r2SCAN with HSE06 band edges predicts that a F self-interstitial (Fᵢ) in F₆TiZn (R3̄, no. 148) has a luminescence band width at 300 K for capture of an electron by the defect with charge 0 of 1.02 eV.
r2SCAN+rVV10 with HSE06 band edges predicts that an Al dopant on a Mg site (Al(Mg)) in ordered Mg₀.₂Cd₀.₈Te (R3m, no. 160) (in the growth limit that most favours this defect) has a defect formation energy at the valence band maximum (q = +1) of -0.88 eV, a defect formation energy at the valence band maximum (q = 0) of 0.89 eV and a defect formation energy at the valence band maximum (q = -1) of 3.40 eV.
r2SCAN meta-GGA predicts that LaO₄Ta (Cmc2₁, no. 36) has an average volume per atom of 14 Å^3/atom. As measured, it has a volume of 13.61 Å³/atom (diffraction).
r2SCAN+rVV10 with HSE06 band edges gives a Zn vacancy defect (Vac(Zn)) in ordered Mg₀.₇₅Zn₀.₂₅Se (P4̄3m, no. 215) a luminescence band width at 300 K for capture of an electron by the defect with charge -1 of 0.41 eV.
HSE06 hybrid DFT predicts that an O dopant on a S site (O(S)) in tungstenite (S₂W) (P6₃/mmc, no. 194) has a μ_spin(q = 0) of 0 μ_B.
r2SCAN meta-GGA gives a random solid solution of V₀.₅La₀.₅Pd₃ (Pm3̄m, no. 221) an E_mix of 34.0 meV per atom, an interaction parameter Ω of 0.544 eV per shared site, a crystallographic density D_x of 10.35 g/cm³ and an excess volume over the linear Vegard interpolation between end members of 0.8 %.
HSE06 hybrid DFT predicts that the (001) surface of C14H10AgN5O3S2 (P2/c) (ending in O over AgNO, from the bulk band edges) has an electron affinity (EA) of 4.6 eV.
r2SCAN meta-GGA predicts that F on S's site next to Re on Mo's site in 2H-MoS2 (P63/mmc) has a charge-state transition level (+/0) referenced to the VBM of 0.16 eV and a charge-state transition level (0/-) referenced to the VBM of 1.13 eV.
r2SCAN meta-GGA predicts that Sc on Hf's site next to Ti on Hf's site in HfO2 (Pca21) (remark: some electrons of Sc_Hf–Ti_Hf(-6) may be the host's own; Sc_Hf–Ti_Hf(-6) may not be converged) has a charge-state transition level (3-/6-) referenced to the VBM of 5.14 eV.
r2SCAN with HSE06 band edges gives a Na antisite on the Rh site (Na(Rh)) in NaO₄RhZr (Imma, no. 74) (in the growth limit that most favours this defect) (remark: further charges may be stable) a defect formation energy at the valence band maximum (q = -1) of 1.42 eV and a defect formation energy at the valence band maximum (q = -2) of 2.30 eV.
r2SCAN meta-GGA gives Y2ZrS5 (Pnma) an average volume per atom of 20 Å^3/atom.
r2SCAN meta-GGA gives the Ag₂Al₅Sr (011) surface (Immm, no. 71) (Al termination above Ag) a work function φ of 4.4 eV.
r2SCAN meta-GGA predicts that a random solid solution of SrGa₀.₄Al₃.₆O₇ (C2/c, no. 15) has an E_f of -3.2 eV/atom.
r2SCAN with HSE06 band edges predicts that La on Sr's site in SrWON2 (P1) (site 1a at 0.74 0.77 0.75) has a charge-state transition level (+/0) referenced to the VBM of 1.40 eV and a charge-state transition level (+/0) under the CBM of 0.00 eV.
r2SCAN with HSE06 band edges gives interstitial F in MgF2 (Pbcn) a luminescence band width at 300 K for capture of an electron by the defect with charge 0 of 1.03 eV.
r2SCAN meta-GGA predicts that the (100) surface of MgPtAl (Pnma) (ending in Mg over Al) has a displacement of surface magnesium atoms away from the middle of the slab of -0.22 Å.
HSE06 hybrid DFT predicts that interstitial O in ZnTi(BO3)2 (P21/c) has a charge-state transition level (2+/0) referenced to the VBM of 0.89 eV, a charge-state transition level (2+/0) under the CBM of 3.49 eV, a charge-state transition level (0/2-) referenced to the VBM of 2.43 eV and a charge-state transition level (0/2-) under the CBM of 1.96 eV.
r2SCAN meta-GGA predicts that the B₂FeMo₂ (201) surface (P4/mbm, no. 127) (B termination above Mo) has a displacement of surface boron atoms away from the middle of the slab of -0.07 Å.
r2SCAN meta-GGA gives the Ba₄HfO₆ (101̄1) surface (R3̄c, no. 167) (O termination above 2 Ba, from the bulk band edges) an electron affinity (EA) of -0.3 eV.
r2SCAN meta-GGA gives the CuNi₂Sn (111) surface (Fm3̄m, no. 225) (Ni termination above Sn) a work function φ of 4.5 eV.
r2SCAN meta-GGA gives the Cu₂HfP₂ (0001) surface (P3̄m1, no. 164) (Cu termination above P) a displacement of surface copper atoms away from the middle of the slab of -0.39 Å.
r2SCAN+rVV10 gives a self-trapped electron in rock-salt PbTe (Fm-3m) (remark: no self-trapped carrier was found) an energy gain of the trapped state over the delocalized state of 0.00 eV.
r2SCAN meta-GGA gives the (100) surface of CaB4 (P4/mbm) (ending in Ca over B) a surface energy of 2.1 J/m².
r2SCAN meta-GGA gives the NbPtSi (100) surface (Pnma, no. 62) (Nb termination above Pt) a work function φ of 3.5 eV.